When SnO2 (P3121) is calculated with DFT-PBE, the lattice parameter a is 5.482 Å, the unit-cell edge length c is 6.383 Å, the ρ is 4.520 g cm⁻³, the mean distance to the closest neighbouring atom is 1.968 Å and the mean Sn–neighbor distance (4 nearest neighbors) is 1.972 Å. In experiments on SnO2 (cassiterite, P42/mnm), the density is 6.9 g/cm³ (average for mineral).
We ran DFT-r2SCAN on the (100) surface of LiTiO2 (I41/amd) (8.1 Å film) and found that its workfunction is 1.9 eV.
When a neutral oxygen self-interstitial in m-zirconia (calculated in a cell of 24 atoms) is calculated with DFT-HSE06, the calculated widest DOS gap near the Fermi level E_F is 5.244 eV and the calculated energy separation between the highest filled and lowest empty states is 5.244 eV. In experiments on undoped ZrO2 (P21/c), the band gap is 5.5 eV.
We ran PET-OMat-S+D3(BJ) (machine-learned potential) on BiSb3Se2Te4 (#8) and found that its compression modulus is 27 GPa.
We ran DFT-PBEsol on the barium calcium zirconium oxide Ba2CaZr3O9 (#38) and found that its V/N is 14 Å^3/atom.
We ran vdW-DF2 on a sheet of CrI3 (remark: doubtful: it includes the strain energy of another functional's geometry) and found that its enthalpy of formation is -0.7 eV per atom.
When GaBNP (P3m1) is calculated with DFT-r2SCAN, the highest Γ-point phonon frequency of the simulation cell is 868.8 cm^-1.
When the (110) face of fcc palladium (d_slab = 9.8 Å) is calculated with DFT-PBE, the workfunction is 4.9 eV. Measurements on it find a work function of 5.07 eV (single crystal, (110) face, recommended from several methods).
We ran DFT-PBEsol on P substituting for Te (site 2 of 3) in Pb6SeTe5 (P-1) (1 in 10) and found that its calculated widest DOS gap near the Fermi level E_F is 0.490 eV and its calculated energy separation between the highest filled and lowest empty states is 0.000 eV.
When the magnesium cobalt silicide MgCo6Si6 (#191) is calculated with RPBE (remark: doubtful: it includes the strain energy of another functional's geometry), the enthalpy of formation is -0.4 eV per atom.
When the (001) face of β-AlGaO3 (d_slab = 11.2 Å) is calculated with PBE+D4, the calculated E_gap is 1.3 eV. Experimentally, AlGaO3 (alloy, R-3c) has a band gap of 6.45 eV (film, XPS energy-loss onset).
When the (110) face of barium tungstate (#141) (d_slab = 8.5 Å) is calculated with DFT-PBEsol, the CBM depth below vacuum is 2.9 eV.
When a free-standing 2D crystal of SeTeZr (#156) (2L) is calculated with r²SCAN+D3(BJ), the E_vac − E_VBM is 5.0 eV.
When a free-standing 2D crystal of ClCuTe2 (#14) (3L) is calculated with DFT (LDA), the E_vac − E_VBM is 5.3 eV.
When a neutral chlorine-site vacancy in ClI2K3 (#12) (biaxially strained by +2.4% in the (11-20) plane (ordered-cell indices), supercell of 24 atoms) is calculated with DFT-r2SCAN, the total magnetic moment per cell is 1 Bohr magnetons and the largest on-site spin moment is 0.015 Bohr magnetons.
When the (11-20) face of hexagonal diamond silicon (7.6-Å-thick slab passivated with hydrogen) is calculated with DFT-HSE06, the E_vac − E_VBM is 5.3 eV.